How well do first-principles methods describe C3H6N4O3 (C2/c)?

Volume. In the lab it is 8.67 Å³/atom (diffraction). Calculations give 8.09 Å³/atom with r²SCAN+rVV10.